Crystal  Symmetry  System  expt.  Functional  Remark  Calculated VBM–CBM gap [eV]
Au  No. 225  (111) slab, 12.0 Å film  bulk Au (Fm-3m): band gap = 0 eV (a metal, no gap)  PBE  -  0.0
Sb2SeTe2  No. 160  -  Sb2SeTe2 (alloy, R-3m): band gap = 0.42 eV (98 K, FTIR)  LDA  -  0.2
GaAl2SbAs2  No. 156  -  -  HSEsol  -  0.6
zinc-blende GaP  -  -  band gap = 2.24 eV (p-type)  HSE06  -  2.4
RbKNiF6  No. 216  -  -  HSEsol  -  4.3
Mn2V2O7  No. 12  -  band gap = 1.75 eV (beta, monoclinic thortveitite-like, powder, UV-vis diffuse reflectance)  r²SCANh  doubtful: the result may owe much to the strain of another method's geometry  0.3
Bi2O2Se  No. 139  (101) slab, 7.4 Å film  -  PBE  -  1.7
BaAgAs  No. 194  (11-20) slab, 6.8 Å film  -  HSE06+D3(BJ)  -  0.5
AgCu  No. 156  (11-20) slab, 8.2 Å film  -  PBEsol  -  0.0
Ga3AlAs4  P3m1  (11-20) surface, 8.0 Å film  Ga0.75Al0.25As (alloy, F-43m): band gap = 1.81 eV (film, 300 K, direct, reflectivity)  PBEsol  -  1.4
PbS  No. 186  (11-20) slab, 4.1 Å film  PbS (phase not stated): band gap = 0.4 eV (298 K, depends on assumed effective masses, p-n junction measurements)  revPBE  -  1.9
ordered Mg0.75Cd0.25O  No. 221  -  -  r²SCAN  -  1.8
NiAl  -  (110) surface slab, about 8 Å thick, with Mn for the outermost Al  -  PBEsol  -  0.0
ZnTe  F-43m  (110) surface, 6.4 Å film  bulk ZnTe (cubic, F-43m): band gap = 2.2 eV (298 K)  HSE06@PBE  -  2.2
ordered NiGe0.5Si0.5  -  (100) surface slab, about 9 Å thick, with Pt for the outermost Ge  -  RPBE  -  0.0
GaS  No. 160  2D slab, 2 layers  GaS (3-layer polytype, R3m): band gap = 2.53 eV (nanostructure, optical)  PBE+D3(BJ)  -  2.1